DFT results

BaPtSi [P213] by r2SCAN => density 8.05 g/cm³, energy above competing phases -172 meV/atom, cohesive energy 5.20 eV/atom, states at Fermi level 0.21 per eV per atom
PdScY2 [No. 62] by r2SCAN => volume 26 Å³/atom
GeO5Sr3 [No. 130] by r2SCAN => magnetic moment 0.0 μB/atom
K8O9Sb2 [No. 12] by r2SCAN => formation energy -1.6 eV/atom
barium monouranate [No. 14], (11-1) facet by r²SCAN+rVV10 => ionization potential 5.8 eV
ZrAu2 [I4/mmm] by r²SCAN+rVV10 => largest atomic moment 0.21 μB, magnetisation 0.00 T, size of the spin polarisation at Fermi level 0.0 %, lead of parallel spins over the best other order -1 meV per magnetic atom
Al2Li2O7Te [No. 155] by r²SCAN+rVV10, averaged at 300 K => mean hole mass 2.68 mₑ
hexagonal (2H) GaN of thickness 8 µm and dopant concentration 3·10¹⁶ cm⁻³ by VASP (mBJ) => breakdown voltage 882 V, electrons' drift velocity at breakdown 0.808 10⁷ cm/s
O4PPbTl [No. 62] by vdW-DF3-opt2 => density 7.68 g/cm³, energy above competing phases 4 meV/atom
Al4HoTh [No. 119] by r2SCAN => density 6.08 g/cm³, states at Fermi level 0.307 per eV per atom
Pd2Ta [No. 71] by r2SCAN => formation energy -0.5 eV/atom
H2La2NaS2 [No. 166], (01-15) facet by r2SCAN => work function 2.8 eV
aluminum-doped 4H-SiC with a doping concentration of 10^17.9 cm⁻³, grown at 1750 °C and anion share 0.8 by HSE06 defect energies in mass action (remark: in holes, at the solubility limit) => log10 of the doping limit per cm³ 18.52
zircon-type scandium orthovanadate [No. 141] by r²SCAN+rVV10 => volume 12 Å³/atom [lab value: volume 11.72 Å³/atom (diffraction)]
B in −4% strained Si(001) in the presence of I (Δμ = −0.25 eV) by our DFT code (LDA) => clearing potential -1.08 eV, mean surface stress -0.0527 N/m, distance to a phase boundary 0.79 eV, segregation energy 0.197 eV
BiPtSb [No. 198], (100) facet by RPBE => adsorption energy of H by RPBE 0.13 eV, adsorption energy of CO by RPBE -0.54 eV, adsorption energy of H less that of CO by RPBE 0.67 eV
CaLi [No. 221], (100) facet by r²SCAN+rVV10 => surface energy 0.6 J/m2
F18O19Sc16Sn4 [No. 1], spin-unpolarized by HSE06+D3 => computed band gap 2.2 eV
FMg5NaO5 [No. 123] by r2SCAN => density 3.49 g/cm³, cohesive energy 4.97 eV/atom
TiRe (B2) structure at a richness in rhenium of 0.3 by VASP (PBEsol) => mean surface energy 1.93 J/m², share of {100} facets 88.4 %, spread of the work function 80 meV, mean surface stress 0.578 N/m
Co2Ge2Sm [No. 139] by r2SCAN => volume 16 Å³/atom
Ru2Ga2Al [I4/mmm] by r2SCAN => density 8.94 g/cm³, energy above competing phases 57 meV/atom, cohesive energy 4.86 eV/atom, states at Fermi level 0.35 per eV per atom
LiSbO3 [R-3] by r2SCAN => formation energy -1.8 eV/atom
YTeS [Cmce] by r2SCAN => density 5.06 g/cm³, cohesive energy 4.85 eV/atom